K7SrY2B15O30 (R32): theory against experiment

Volume: calculated: r²SCAN 13.9 Å³/atom | expt.: 13.83 Å³/atom (296 K, diffraction)